Computed values

Calculations on the V_{Al}[0] defect in rock-salt aluminium arsenide (Fm-3m) (54-atom supercell) with DFT-r2SCAN yield a mean outward shift of the defect site's first shell of neighbours of 0.083 Å and a largest shift of a host atom of 0.083 Å.
Calculations on the (100) surface of TiPtSi2 (Pmn21) (5.3 Å film) with DFT-PBE yield a surface energy of 1.69 J/m².
Calculations on the (001) face of yttrium orthoniobate (P2/c) (slab thickness = 10.5 Å) with HSE06@PBE yield an electron affinity of 2.87 eV.
With MACE-MPA-0 (machine-learned potential), we obtain for the V_{Nb}[0] defect in NbWSe4 (Pmmn) (pure-element reservoirs, 24-atom supercell) (remark: doubtful: it includes the strain energy of another functional's geometry) a defect formation energy of 3.78 eV.
With PET-MAD-S 1.6 (machine-learned potential), we obtain for the (001) surface of PdSe2 (Pa-3) (6.3 Å film) a surface energy of 0.23 J/m².
With DFT (LDA), we obtain for Al3AsSb2 (I-4m2) a calculated band gap of 0.93 eV.
With DFT-r2SCAN, we obtain for Tl3GeF7 (P4/mbm) an energy of formation of -2.35 eV per atom.
Calculations on the S_{P} defect in Pd5InP (P4/mmm) (sublattice concentration 1/4) with DFT-r2SCAN yield a substitution energy of 1.24 eV.
Calculations on the (11-20) face of NiCuAl (P3m1) (slab thickness = 4.0 Å) with DFT-PBE yield a surface energy of 1.56 J/m².
Calculations on Hf5ZrNi3Pt3Ge6 (Pmm2) with DFT-PBEsol yield a hole mass (harmonic mean over directions) of 0.483 m_e and an energy of mixing from Zr2NiPtGe2 and Hf2NiPtGe2 in the P-4m2 structure of -1.402 meV/atom.
With DFT-PBE, we obtain for a neutral Co interstitial in skutterudite CoAs3 (Im-3) (32-atom cell) a net spin moment of the cell of 0.921 μB and a largest spin moment on one atom of 0.505 μB.
With PET-OMat-S (machine-learned potential), we obtain for IrCoCdSi (P4mm) a volume of 14.0 Å³ per atom.
With r2SCAN0, we obtain for the (11-20) face of TlInP2 (R3m) (slab thickness = 10.7 Å) an electron affinity of 4.07 eV.
Calculations on the (010) surface of AuAl (P21/m) (3.5 Å film) with DFT-PBE yield a work function of 4.18 eV.
Calculations on the (100) surface of Pt2GeSi (Pmn21) (3.6 Å film) with revPBE yield a density of states within about 0.2 eV of the Fermi level of 0.485 states/eV per atom.
Calculations on the (11-20) surface of LiInTe2 (P3m1) (9.0 Å film) with PBE+D3(BJ) (remark: doubtful: it includes the strain energy of another functional's geometry) yield a surface energy of 0.35 J/m².
With PET-OMat-S (machine-learned potential), we obtain for Be2SiGeAs4 (I-4) a transverse speed of sound in a polycrystal of 3.463 km/s and an elastic Debye temperature of 420.8 K.
Calculations on the Pt_{Ni} defect in C15 HfNi2 (Fd-3m) (sublattice concentration 1/16) with DFT-PBE yield a density of states within about 0.4 eV of the Fermi level of 0.760 states/eV per atom.
Calculations on the (100) face of ordered Cd0.5Zn0.5Te (Pmn2_1) (slab thickness = 6.8 Å) with BLYP+D3(BJ) yield an ionization potential of 5.09 eV.
With DFT-PBEsol, we obtain for CoIr3 (Pm-3m) a density of states within about 0.4 eV of the Fermi level of 1.375 states/eV per atom and an energy of mixing from Ir and Co in the Fm-3m structure of 37.96 meV/atom.
With DFT-r2SCAN, we obtain for the (100) surface of NiIrSi2 (Pmn21) (3.4 Å film) a surface energy of 1.95 J/m².
Calculations on the (101) surface of Ni2B (I4/mcm) (8.0 Å film) with DFT-r2SCAN yield a surface energy of 2.49 J/m².
Calculations on W2MoS3Se3 (Cm) with GLLB-SC (remark: doubtful) yield a mean electron mass of 0.57 electron masses.
With DFT-PBEsol, we obtain for NbP (I41md) a lattice constant a of 3.319 Å and a lattice constant c of 11.29 Å. In the lab, it shows a = 3.335, c = 11.379 Å (non-centrosymmetric tetragonal, 300 K, powder XRD).
Calculations on the (10-10) face of HfRe2 (P6_3/mmc) (slab thickness = 9.0 Å) with PET-MAD-S 1.6 (machine-learned potential) yield a surface energy of 3.11 J/m².
Calculations on the (001) face of rock-salt zirconium(III) nitride (slab thickness = 13.7 Å) with revPBE yield a work function of 2.07 eV. In the lab, ZrN (Fm-3m) shows a work function of 3.9 eV.
Calculations on YNi5 (P6/mmm) with DFT-PBEsol yield a volume of 13.0 Å³ per atom. Experimentally, it has a volume of 13.58 Å³/atom (diffraction).
With DFT-PBEsol, we obtain for Au2In3Sb (R3m) (biaxially strained by +2% in the ordered crystal's own (0001) plane) (remark: doubtful) a density of states within about 0.4 eV of the Fermi level of 0.335 states/eV per atom.
With PBE0@PBE, we obtain for a 2D slab of δ-gallium monoselenide (1-layer slab) a calculated smallest direct gap of 3.710 eV. As measured, GaSe (P63mc) has a band gap of 3.0 eV (film, 2 layers, 77 K, scanning tunnelling spectroscopy).
Calculations on the In_{Co} defect in rutile-type cobaltous fluoride (biaxial ε_∥ = -1.6% on (001), doping level 1/8) with DFT-r2SCAN yield a net spin moment of the cell of 20 μB and a largest spin moment on one atom of 2.552 μB.
Calculations on NbW2MoSi8 (Cmmm) with PET-OMat-S (machine-learned potential) yield a lowest optical phonon at the zone centre (negative if imaginary) of 107.5 cm⁻¹.
Calculations on the (010) face of iridarsenite (iridium diarsenide) (P2_1/c) (slab thickness = 12.2 Å) with DFT-PBE yield an electron affinity of 4.87 eV.